First-principles data

crystal & space group & system & theory & remark & result & observed \\
\hline
LuCd4O(BO3)3 & Cm & on the r2SCAN structure & LC-ωPBE & - & theoretical energy gap 9.3 eV & - \\
Re2C & P6_3/mmc & - & vdW-DF-cx & - & formation energy from the elements -0.1 eV per atom & - \\
Cs2CuCl4 & Pnma & - & revTPSS & - & a 9.979 Å; lattice parameter b 7.739 Å; c-axis lattice parameter 12.446 Å & a = 9.65, b = 7.48, c = 12.35 Å (orthorhombic, 0.3 K, Pnma setting, quoted from earlier diffraction work, on the paper's own axes) \\
chalcopyrite AgGaSe2 & - & - & PBE+D3 & - & bulk elastic modulus 56 GPa & bulk modulus = 54.8 GPa (chalcopyrite) \\
SmNbO4 & C2/c & - & HSE06+D3 & 4f levels left out & theoretical energy gap 5.2 eV & band gap = 4.95 eV (monoclinic fergusonite, powder, UV-vis diffuse reflectance) \\
CuSiO3·H2O dioptase & - & - & HSEsol & - & shear modulus of a randomly oriented polycrystal 47.0 GPa; isotropic Young's modulus 122 GPa; isotropic Poisson ratio ν 0.302; elastic modulus C11 168 GPa; elastic modulus C12 76.4 GPa; elastic modulus C13 63.2 GPa & - \\
diamond-cubic Ge & - & - & SCAN & the same as without the splitting, since it has no polar mode & maximum phonon frequency at Γ with the non-analytical term correction 298 1/cm & zone-centre LO phonon = 9 THz (cubic) \\
CuHg(SeO3)2 & P2_1/c & - & revTPSS & - & volume 15 A^3/atom & volume = 14.51 Å³/atom (293 K, diffraction) \\